{"compound": "Sb₂AlP₃", "space_group": "Cm, No. 8", "method": "DFT (PBEsol)", "formation energy [eV atom⁻¹]": -0.03}
{"compound": "ZnPbS₂", "space_group": "P3m1, No. 156", "system": "at the lattice parameters of PbCdS₂", "method": "HSE06 hybrid DFT", "computed band gap [eV]": 1.84}
{"compound": "TlGeI₃", "space_group": "R3m, No. 160", "system": "+0.8% uniaxial deformation along [0001]", "method": "r2SCAN meta-GGA", "average Poisson strain [%]": -0.129}
{"compound": "Pb3Zr3In2N2", "space_group": "P-4m2", "method": "r2SCAN meta-GGA", "remark": "doubtful", "electronic density of states near the Fermi level (within about 0.2 eV) [states/eV per atom]": 0.329}
{"compound": "Sm2MnNiO6", "space_group": "P21/c", "method": "PBE+U", "lattice constant a [Å]": 5.371, "length of lattice vector b [Å]": 5.609, "unit-cell parameter c [Å]": 9.354, "interaxial angle β in the conventional cell [degrees]": 124.9, "lab value": "a = 5.356, b = 5.539, c = 7.617 Å (monoclinic double perovskite, 300 K, powder XRD Rietveld, on the paper's own axes)"}
{"compound": "Co", "space_group": "Im-3m", "method": "DFT (PBE)", "electronic density of states near the Fermi level (within about 0.2 eV) [states/eV per atom]": 1.490, "average Fermi velocity [10⁵ m/s]": 3.249, "spin polarisation of the electronic states near the Fermi level [%]": -80.08, "largest on-site spin moment [μ_B]": 1.829, "lab value": "Co (Im-3m): ordered moment 1.7 μB (film, for Co)"}
{"compound": "Na₂HCl", "space_group": "R-3m, No. 166", "system": "biaxially strained by +0.5% in the (10-10) plane", "method": "DFT (PBE)", "remark": "without LO-TO splitting", "highest phonon wavenumber at q = 0 (without LO–TO splitting) [cm^-1]": 647}
{"compound": "Zn₂CdMgS₄", "space_group": "Pm, No. 6", "method": "PBE0@PBE", "computed minimum direct band gap [eV]": 3.869}
{"compound": "Ga₂CaSi₂", "space_group": "P4mm, No. 99", "method": "DFT (PBEsol)", "cell volume per atom [Å3/atom]": 23.5}
{"compound": "NiPdCoFe₃", "space_group": "Cm, No. 8", "system": "+1.2% uniaxial deformation along [001]", "method": "SevenNet-l3i5 (machine-learned potential)", "cell volume per atom [Å3/atom]": 12.3}
{"compound": "Ir₃Fe", "space_group": "Pm-3m, No. 221", "method": "DFT (PBEsol)", "remark": "not the ground state; without LO-TO splitting", "highest phonon wavenumber at q = 0 (without LO–TO splitting) [cm^-1]": 181}
{"compound": "Mo₂Nb", "space_group": "P-3m1, No. 164", "system": "at the lattice parameters of WMo₂", "method": "DFT-LDA", "electronic density of states near the Fermi level (within about 0.2 eV) [states/eV per atom]": 0.512, "average Fermi velocity [10⁵ m/s]": 8.395}
{"compound": "NbMo₃C₃Si", "space_group": "Immm, No. 71", "system": "at the lattice parameters of Ta₃NbC₃Si", "method": "r2SCAN meta-GGA", "computed band gap [eV]": 0.00}
{"compound": "SnZrS4", "space_group": "P3m1", "method": "PBE+D3(BJ)", "volumetric mass density [g cm⁻³]": 4.186, "average nearest-neighbor distance [Å]": 2.569, "lattice constant a [Å]": 3.652, "unit-cell parameter c [Å]": 23.23, "Zr-site bond length averaged over the 6 nearest neighbours [Å]": 2.560}
{"compound": "LN", "space_group": "C2/m, No. 12", "system": "+1.6% uniaxial deformation along [010]", "method": "HSE06@PBE", "computed minimum direct band gap [eV]": 5.721, "lab value": "unstrained LiNbO3 (R3c): smallest direct gap 3.9 eV (single crystal, 298 K, direct transition)"}
{"compound": "MnNi3F8", "space_group": "P2/m", "system": "-2.4% biaxial strain in the (001) plane", "method": "LAK", "largest on-site spin moment [μ_B]": 4.565}
{"compound": "tetragonal CrB", "space_group": "I41/amd", "method": "DFT (PBE)", "electronic density of states near the Fermi level (within about 0.2 eV) [states/eV per atom]": 0.545}
{"compound": "β-mercuric sulfide", "method": "DFT (PBE)", "formation energy [eV atom⁻¹]": -0.12, "lab value": "formation enthalpy -46.7 kJ/mol (298.15 K, critically selected value)"}
{"compound": "BAs", "space_group": "P63/mmc", "method": "r2SCAN+rVV10", "cell volume per atom [Å3/atom]": 18.4, "lab value": "BAs (F-43m): volume 13.63 Å³/atom (diffraction)"}
{"compound": "Y2ScGaN4", "space_group": "R3m", "system": "on the lattice of Y2ScInN4", "method": "DFT (PBEsol)", "conduction-band effective mass [mₑ]": 0.31}
{"compound": "In2Ga2SeTe3", "space_group": "Fmm2", "system": "+3% biaxial strain in the (100) plane", "method": "r2SCAN+rVV10", "computed band gap [eV]": 0.78}
{"compound": "TiPt₆Si₂", "space_group": "P-6, No. 174", "system": "under an applied pressure of 9 GPa", "method": "DFT (PBEsol)", "lattice constant a [Å]": 6.655, "unit-cell parameter c [Å]": 3.331, "volumetric mass density [g cm⁻³]": 16.56, "average nearest-neighbor distance [Å]": 2.483}
{"compound": "C15 Zn₂Zr", "space_group": "Fd-3m, No. 227", "system": "-1% uniaxial deformation along [001]", "method": "DFT (PBEsol)", "cell volume per atom [Å3/atom]": 15.9, "lab value": "unstrained Zn2Zr (Fd-3m): volume 16.86 Å³/atom (diffraction)"}
{"compound": "Ta₂LiKO₆", "space_group": "R3, No. 146", "system": "under an applied pressure of 3 GPa", "method": "DFT (PBE)", "cell volume per atom [Å3/atom]": 12.3}
{"compound": "face-centered cubic titanium", "method": "DFT (PBE)", "second-order elastic constant C44 [GPa]": 60.76, "Poisson's ratio from the Hill-averaged bulk and shear moduli": 0.367, "polycrystalline longitudinal sound velocity [km/s]": 5.708, "transverse acoustic velocity v_T in polycrystalline form [km/s]": 2.619, "Debye temperature Θ_D from the average sound velocity [K]": 338.7, "lab value": "Ti (P63/mmc): Poisson's ratio 0.32 (polycrystal, 295 K), longitudinal speed of sound 6000 m/s (mean value), transverse speed of sound 3.125 km/s (polycrystal, 295 K); Ti (α, A3, P63/mmc): Debye temperature 415 K"}
{"compound": "Zn₂Ta", "space_group": "Fd-3m, No. 227", "system": "-0.5% uniaxial deformation along [111]", "method": "PET-OMat-S (machine-learned potential)", "E(ε) − E(0) [meV per atom]": 0.239, "axial stress under uniaxial loading (tensile positive) [GPa]": -1.053}
{"compound": "CdNa₆Cl₈", "space_group": "Fm-3m, No. 225", "method": "DFT (PBEsol)", "computed band gap [eV]": 4.15}
{"compound": "stishovite (silicon dioxide)", "space_group": "P4₂/mnm, No. 136", "system": "-2.4% uniaxial deformation along [110]", "method": "DFT (PBEsol)", "frequency of the lowest Γ-point optical mode (negative values denote imaginary frequencies) [cm^-1]": 211.6, "orientationally averaged electronic relative permittivity ε_r,∞": 3.457, "lab value": "unstrained SiO2 (amorphous): electronic permittivity 2.15 (high-frequency dielectric constant)"}
{"compound": "WSeTe", "space_group": "P-3m1, No. 164", "system": "ε_biax = +2% in the (0001) plane, all other strains zero", "method": "DFT-LDA", "computed band gap [eV]": 0.53}
{"compound": "MgSO4", "space_group": "Cmcm", "method": "PBE0@PBE", "computed band gap [eV]": 8.54}
{"compound": "Ga₂YLaO₆", "space_group": "P4/mmm, No. 123", "system": "under an applied pressure of 2 GPa", "method": "DFT (PBEsol)", "computed band gap [eV]": 3.02}
{"compound": "rock-salt scandium mononitride", "system": "at the lattice parameters of HfN", "method": "AM05", "Poisson's ratio from the Hill-averaged bulk and shear moduli": 0.187, "polycrystalline longitudinal sound velocity [km/s]": 9.842, "transverse acoustic velocity v_T in polycrystalline form [km/s]": 6.105, "Debye temperature Θ_D from the average sound velocity [K]": 893.7, "lab value": "unstrained ScN (Fm-3m): Debye temperature 721 K"}